L12 FePt3
functional: DFT (PBE)
remark: not the ground state
net magnetic moment μ: 1.1 Bohr magnetons per atom
expt.: Fe0.25Pt0.75 (alloy, Fm-3m): saturation moment per atom = 0.94 μB (4.2 K, magnetization)

monoclinic V2Nb3N5 (C2/m, no. 12)
functional: hybrid DFT (HSE06)
remark: not the ground state
net magnetic moment μ: 0.3 Bohr magnetons per atom

Ru3Ir2Co (P-3m1), -1.5% uniaxial strain along [0001]
functional: DFT (r2SCAN)
net magnetic moment μ: 0.4 Bohr magnetons per atom

cubic NiCo3Fe4 (Im-3m, no. 229), [111] axis strained uniaxially by +1%
functional: DFT (PBE)
net magnetic moment μ: 2.1 Bohr magnetons per atom